Simulation summary

## ordered Mg₀.₂Zn₀.₈S (I-4m2)
DFT-r2SCAN results
a: 3.845 Å
unit cell dimension c: 27.27 Å
ρ_calc: 3.674 g/cm³
average nearest-neighbor distance ⟨dNN⟩: 2.349 Å

## BiSbO₃ (Pna2₁), -3% uniaxial deformation along [100]
DFT-r2SCAN results
a: 5.375 Å
cell length b: 12.67 Å
unit cell dimension c: 5.135 Å
ρ_calc: 7.191 g/cm³
average nearest-neighbor distance ⟨dNN⟩: 2.017 Å
smallest first-neighbour distance of antimony: 1.956 Å

## Cs2AgBiBr6 (Fm-3m), at 4 GPa
DFT-HSE06 results
a: 10.93 Å
ρ_calc: 5.402 g/cm³
average nearest-neighbor distance ⟨dNN⟩: 2.935 Å
smallest first-neighbour distance of bismuth: 2.772 Å
maximum distance from Bi to its first-shell neighbors: 2.772 Å
(V − V0)/V0: -12.15 %
experiment: Cs2AgBiBr6 (Fm-3m) at ambient pressure: a = 11.271 Å

## Pd₄Si (Cmmm)
DFT-r2SCAN results
a: 3.977 Å
cell length b: 9.826 Å
unit cell dimension c: 3.878 Å
ρ_calc: 9.945 g/cm³
average nearest-neighbor distance ⟨dNN⟩: 2.418 Å
experiment: Pd4Si (amorphous): density = 10.25 g/cm³

## Ga₄P₂AsSb (P3m1), +2% uniaxial deformation along [1-100]
DFT-r2SCAN results
a: 4.053 Å
unit cell dimension c: 13.19 Å
ρ_calc: 4.819 g/cm³
average nearest-neighbor distance ⟨dNN⟩: 2.418 Å
maximum distance from P to its first-shell neighbors: 2.453 Å
mean transverse strain ε_trans: -0.444 %

## Ni₄CoMn (Pmm2)
DFT-r2SCAN results
a: 2.536 Å
cell length b: 3.474 Å
unit cell dimension c: 7.562 Å
ρ_calc: 8.690 g/cm³
average nearest-neighbor distance ⟨dNN⟩: 2.464 Å
smallest first-neighbour distance of manganese: 2.523 Å

## Ga2BP3 (P3m1), -1.5% biaxial strain in the (0001) plane
DFT-r2SCAN results
a: 3.593 Å
unit cell dimension c: 9.081 Å
ρ_calc: 3.978 g/cm³
average nearest-neighbor distance ⟨dNN⟩: 2.149 Å
smallest first-neighbour distance of phosphorus: 1.961 Å
maximum distance from P to its first-shell neighbors: 2.346 Å

## Sc2Se (P63/mmc)
DFT-r2SCAN results
a: 3.593 Å
unit cell dimension c: 12.28 Å
ρ_calc: 4.085 g/cm³
average nearest-neighbor distance ⟨dNN⟩: 2.736 Å

## AcSBr (P4/nmm), +1.2% uniaxial deformation along [001]
DFT-r2SCAN results
a: 5.115 Å
unit cell dimension c: 7.427 Å
ρ_calc: 5.795 g/cm³
average nearest-neighbor distance ⟨dNN⟩: 3.106 Å
smallest first-neighbour distance of sulfur: 2.972 Å
maximum distance from S to its first-shell neighbors: 2.972 Å

## RhBiI₆ (C2)
r2SCAN+D3(BJ) results
a: 7.308 Å
cell length b: 12.66 Å
unit cell dimension c: 7.117 Å
ρ_calc: 5.739 g/cm³
average nearest-neighbor distance ⟨dNN⟩: 2.743 Å
conventional unit cell angle β: 109.4 degrees

## MoVS4 (P-6m2)
r2SCAN+rVV10 results
a: 3.174 Å
unit cell dimension c: 12.28 Å
ρ_calc: 4.264 g/cm³
average nearest-neighbor distance ⟨dNN⟩: 2.379 Å

## AlGaIn₂Sb₃As (P1), -2% isotropic strain within the (001) plane
DFT-r2SCAN results
a: 6.119 Å
cell length b: 6.121 Å
unit cell dimension c: 7.647 Å
ρ_calc: 5.375 g/cm³
average nearest-neighbor distance ⟨dNN⟩: 2.580 Å
smallest first-neighbour distance of aluminum: 2.467 Å

## AgYGe (P6₃mc)
DFT-PBEsol results
a: 4.436 Å
unit cell dimension c: 7.170 Å
ρ_calc: 7.322 g/cm³
average nearest-neighbor distance ⟨dNN⟩: 2.736 Å

## Hf₂CSn (R3m)
DFT-r2SCAN results
a: 3.317 Å
unit cell dimension c: 21.85 Å
ρ_calc: 11.67 g/cm³
average nearest-neighbor distance ⟨dNN⟩: 2.472 Å
experiment: Hf2CSn (P63/mmc): density = 11.8 g/cm³

## Nb₄N₅ (I4/m), -1.6% isotropic strain within the (001) plane
DFT-r2SCAN results
a: 6.773 Å
unit cell dimension c: 4.308 Å
ρ_calc: 7.423 g/cm³
average nearest-neighbor distance ⟨dNN⟩: 2.096 Å
smallest first-neighbour distance of niobium: 2.060 Å
maximum distance from Nb to its first-shell neighbors: 2.197 Å
experiment: unstrained Nb4N5 (I4/m): a = 6.853, c = 4.27 Å (powder)

## Cd₂Rb₂F₄BrCl (I4mm), P = 0.5 GPa
DFT-PBEsol results
a: 5.955 Å
unit cell dimension c: 12.94 Å
ρ_calc: 4.250 g/cm³
average nearest-neighbor distance ⟨dNN⟩: 2.385 Å
smallest first-neighbour distance of fluorine: 2.219 Å
maximum distance from F to its first-shell neighbors: 2.226 Å